Calculated properties

* monoclinic GePb4Sn3 (space group P2), [001] axis strained uniaxially by -2%: PET-OMat-S (machine-learned potential) volume 38 Å³ per atom
* Bi2Te3, free-standing 2D crystal: PBEsol lowest optical phonon at the zone centre (negative if imaginary) 38.48 cm⁻¹
* cubic As2Zn3 (space group Pn-3m), in the unit cell of Zn3P2: PBEsol density of states within about 0.2 eV of the Fermi level 0.141 states/eV per atom
* rhombohedral Mg2S6TiZr (space group R3): PET-OMAD-S (machine-learned potential) volume 20 Å³ per atom
* hexagonal HgS (space group P63mc), +2.25% (0001) biaxial strain: WC (remark: without LO-TO splitting) top optical phonon 284 cm⁻¹ [measured: unstrained HgS (cinnabar, P3121): highest zone-centre phonon 347.6 cm⁻¹ (powder, Raman spectroscopy)]
* tetragonal MnNi6Pt (space group P4/mmm): MACE-MPA-0 (machine-learned potential) elastic constant C44 122.9 GPa
* rhombohedral Fe3Hf (space group R-3m): PBEsol volume 13 Å³ per atom
* orthorhombic O8Si3Sn (space group Immm): r²SCAN+D3(BJ)-ATM volume 9 Å³ per atom
* orthorhombic GaO4V (space group Cmmm): PBE+U theoretical smallest direct gap 0.772 eV
* hexagonal LiSe (space group P63/mmc): GW (G0W0 from PBE) (remark: doubtful: the k-mesh, or the interpolation on it, may be too coarse) theoretical band gap 1.0 eV
* wurtzite InN (space group P63mc): PBEsol (remark: doubtful) shear modulus (Hill average) 52.80 GPa, Young's modulus (Hill average) 140.1 GPa, elastic constant C11 212.4 GPa, elastic constant C12 107.8 GPa, elastic constant C13 88.13 GPa, elastic constant C33 222.0 GPa [measured: C12 104 GPa (wurtzite, 300 K); InN (P63mc): C11 225 GPa (film, grazing-incidence inelastic x-ray scattering), C13 108 GPa (film, grazing-incidence inelastic x-ray scattering), C33 265 GPa (film, grazing-incidence inelastic x-ray scattering)]
* orthorhombic Nb3O8Ta (space group Cmmm), +2% (001) biaxial strain: SCAN density of states within about 0.4 eV of the Fermi level 0.390 states/eV per atom
* beta-N4Si3, (10-10) biaxial strain, ε_∥ = +2%, ε_⊥ = 0: HSE06@PBE theoretical smallest direct gap 5.760 eV [measured: unstrained N4Si3 (Fd-3m): band gap 4.85 eV (powder, soft X-ray emission and absorption)]
* monoclinic Cl4FeK (space group P21/c), in the ferromagnetic phase: r2SCAN lattice constant a 7.302 Å, lattice constant b 9.882 Å, lattice constant c 12.12 Å, density 2.251 g/cm³, mean distance to the nearest neighbour 2.369 Å, β of the conventional cell 127.0 °
* MnNiP (space group P-62m): PET-OMat-S (machine-learned potential) volume 11 Å³ per atom
* monoclinic MoS2Te6W3 (space group Pm), -1% (001) biaxial strain: PBEsol theoretical band gap 0.0 eV
* orthorhombic K2NbO6Sb (space group Pmm2): PBEsol theoretical band gap 0.6 eV
* α′-Ag3In (space group Pm-3m), +1.5% biaxial strain in the (110) plane: SevenNet-l3i5 (machine-learned potential) lowest optical phonon at the zone centre (negative if imaginary) 66.07 cm⁻¹
* orthorhombic NiSi2Ta (space group Pmm2): PET-OMat-S (machine-learned potential) shear modulus (Hill average) 49.02 GPa, Young's modulus (Hill average) 133.7 GPa
* tetragonal CuNb (space group P4/mmm): PBEsol bulk modulus 182 GPa
* tetragonal AlMn2V (space group P42/mmc): MACE-MPA-0 (machine-learned potential) volume 12 Å³ per atom
* InGa7Te3Se5 (space group P3m1), +2.25% shear strain between [11-20] and [0001]: LDA theoretical smallest direct gap 0.192 eV
* HfTiN2 (space group P4/mmm): PBE density of states within about 0.2 eV of the Fermi level 0.424 states/eV per atom, mean Fermi velocity 7.130 10⁵ m/s, shear modulus (Hill average) 172.6 GPa, Young's modulus (Hill average) 426.5 GPa, elastic constant C11 489.1 GPa, elastic constant C12 194.8 GPa
* orthorhombic Co2Ge (space group Pnma): LDA (remark: doubtful) energy of formation -0.2 eV per atom